crystal, space group, experiment, functional, remark, V/N [Å3/atom]
AlSb, "P4_2/mnm, No. 136", AlSb (F-43m): volume 28.86 Å³/atom (diffraction), HSE06 hybrid DFT, -, 30.9
AlAs, -, volume 22.67 Å³/atom (diffraction), DFT-LDA, -, 22.4
LaCO, "C2/m, No. 12", -, r2SCAN meta-GGA, -, 17.2
Mg2Pb3S3Se2, "R3m, No. 160", -, PET-OMAD-S (machine-learned potential), -, 23.4
HfW2TiO8, "Immm, No. 71", -, DFT (PBEsol), -, 11.2
Sc2Te3, "R-3c, No. 167", "Sc2Te3 (Fddd): volume 29.41 Å³/atom (298 K, diffraction)", DFT (PBEsol), -, 29.1
LaCoRhPt3, Imma, -, r2SCAN meta-GGA, not the ground state, 17.9
La8Te3S9, "C2, No. 5", -, PET-OMat-S+D3(BJ) (machine-learned potential), -, 32.1
BaSr2Au3O6, "C2/m, No. 12", -, MACE-MPA-0 (machine-learned potential), -, 21.5
SrCa2PdAl3Ge2, "Amm2, No. 38", -, DFT-LDA, -, 20.2
AuO, "I4_1/a, No. 88", -, PET-OMat-S (machine-learned potential), -, 14.8
Zr2Co2Al, "P4/mbm, No. 127", -, DFT (PBEsol), -, 15.6
Na2CO3, "P6_3/mmc, No. 194", Na2CO3 (C2/m): volume 11.52 Å³/atom (diffraction), HSE06 hybrid DFT, -, 12.3
RuRhCo, "I4mm, No. 107", -, DFT (PBEsol), -, 12.4
CsHgInCl6, "P312, No. 149", -, DFT (PBEsol), -, 33.6
Sc4Zr5, "I4/mmm, No. 139", -, PET-MAD-S 1.6 (machine-learned potential), -, 24.2
In2AlGa3P4As2, "C2, No. 5", -, GFN1-xTB (tight binding), -, 23.5
Cu2Au2In5Sn3, Fmm2, -, HSE06 hybrid DFT, -, 23.0
V-phase Sc2AlSi2, -, -, SCAN+rVV10, -, 17.2
Zr3PdPtNiAl3, P-6, -, MACE-MPA-0 (machine-learned potential), -, 17.3
In2Al2P3Sb, "Cm, No. 8", -, r2SCAN meta-GGA, -, 25.0
Ta3NbSn2O12, "P1, No. 1", -, DFT (PBEsol), -, 12.9
MgAu4CuAl2, "R-3m, No. 166", -, r2SCAN+D3(BJ)-ATM, -, 15.7
Ta5Pd, Cmmm, -, EAM (force field), -, 17.9